## MnFe2Al (I4/mmm), Ir_Fe defect, 1-in-16 replacement
optB88-vdW results
remark: doubtful
cell spin magnetic moment: 0.002 μ_B
largest local magnetic moment (spin contribution): 2.198 μ_B

## L12 VRh3
PET-MAD-S 1.6 (machine-learned potential) results
volume per atom: 13.4 Å^3/atom
expt.: volume 13.66 Å³/atom (diffraction)